DFT results

Within PBE, RuAl [P213] is found to have a bulk modulus K of 189 GPa. Measurements on RuAl (Pm-3m) find a bulk modulus of 208 GPa. fluorite-type CoSi2 [Fm-3m] was studied in MACE-MPA-0 (machine-learned potential), where its bulk modulus K equals 194 GPa. Measurements on CoSi2 (Fm-3m) find a bulk modulus of 158 GPa (298 K, 660 Å film on Si(100), from fitted C11 and C12, Brillouin scattering). PtNi3Ge2Si2 [Pm] was studied in MACE-MPA-0 (machine-learned potential), where its bulk modulus K equals 145 GPa. WN [P6_3mc] was studied in PBEsol, where its bulk modulus K equals 322 GPa. In experiments on WN (P-6m2), the bulk modulus is 383 GPa. Within SevenNet-l3i5 (machine-learned potential), TiMoC [P3m1] is found to have a bulk modulus K of 204 GPa. Within MACE-MPA-0 (machine-learned potential), SnSi5C6 [P3m1] is found to have a bulk modulus K of 196 GPa. Within PET-OMat-S (machine-learned potential), YFeO3 [Pm-3m] is found to have a bulk modulus K of 92 GPa. TiSiO4 [Cc] was studied in rigid-ion Morse (force field), where its bulk modulus K equals 109 GPa.